Simulation summary

formula  space group  case  functional  remark  average volume per atom [A^3/atom]  lab value
ordered PbS0.5Te0.5  P3m1  -  DFT-PBE  -  39.8  -
CdHgAsCl  P3m1  at 0.5 GPa  DFT-PBE  -  31.2  -
NaHF2  R-3m  -  PBE+D3(BJ)  -  12.3  volume 11.98 Å³/atom (diffraction)
TiTaNb5N7  I4mm  P = 8 GPa  PW91  -  10.5  -
P2O3  Fd-3m  -  r2SCAN+rVV10  -  16.2  P2O3 (P21/m): volume 16.60 Å³/atom (diffraction)
ZrTa2C3  P-3m1  -  DFT-PBE  -  11.7  -
CaGa5  F-43m  -  PET-MAD-S 1.6 (machine-learned potential)  -  19.7  -
CoMn  Pm-3m  -  DFT-PBE  -  11.6  -
AlGaZnO4  R3m  -  DFT-PBE  -  10.7  -
LiCuO  Cmme  -  DFT-PBE  -  12.7  LiCuO (I4/mmm): volume 11.50 Å³/atom (diffraction)
ordered Cd0.25Hg0.25Zn0.5S  P3m1  (0001) in-plane biaxial strain of -1%  DFT-r2SCAN  -  22.3  -
Fe2NiPtB4  Pm  -  DFT-r2SCAN  doubtful  8.8  -
Ni  P6/mmm  -  MACE-MPA-0 (machine-learned potential)  -  11.0  Ni (Fm-3m): volume 10.94 Å³/atom (293 K, diffraction)
Pt3NiCu8  Pmmm  -0.75% [100] uniaxial strain  MACE-MPA-0 (machine-learned potential)  -  12.9  -
ordered In0.5Ga0.5P0.75As0.25  R3m  (0001) in-plane biaxial strain of -1.5%  GFN1-xTB (tight binding)  -  23.8  -
YSc4InN6  Amm2  (001) in-plane biaxial strain of +2.4%  DFT-PBEsol  -  14.2  -
HfSiGe2  R3m  -  DFT-PBE  -  25.3  -
La4Y2O9  C2/m  -2.25% biaxial strain in the (100) plane  DFT-PBEsol  -  14.8  -
PdSi  I4/mcm  -  PET-OMAD-S (machine-learned potential)  -  19.2  PdSi (Pnma): volume 14.51 Å³/atom (diffraction)
MgGeSSe  R3m  -  revPBE  -  21.3  -
YSc4GaN6  Cmmm  -  PET-MAD-S 1.6 (machine-learned potential)  -  11.7  -
NbWS2Te2  P-6m2  -2.4% biaxial strain in the (0001) plane  rev-vdW-DF2  -  21.1  -
B3 AlAs  -  P = 1 GPa  DFT-PBEsol  -  22.6  AlAs (F-43m) at ambient pressure: volume 22.67 Å³/atom (diffraction)
hcp Ru  -  (10-10) in-plane biaxial strain of +1.5%  GFN1-xTB (tight binding)  -  14.4  unstrained Ru (P63/mmc): volume 13.57 Å³/atom (diffraction)
In3AlAs4  Cc  -  DFT (LDA)  -  26.1  -
LiMnOS  P3m1  -  PET-OMat-S (machine-learned potential)  -  13.0  -
ScB3N4  Cm  -  DFT-PBE  -  8.7  -
D024 HfPt3  P63/mmc  -  DFT-r2SCAN  -  16.1  volume 15.83 Å³/atom (diffraction)
MnIr5In2B2  P4/mbm  -  DFT-PBE  -  13.9  -
Sn2GePb  P3m1  -3% [0001] uniaxial strain  SCAN  -  32.7  -
ordered Sn0.375Ge0.625  P3m1  -  SevenNet-l3i5 (machine-learned potential)  -  28.1  -
HgSiCS  P3m1  -  DFT-PBEsol  -  15.7  -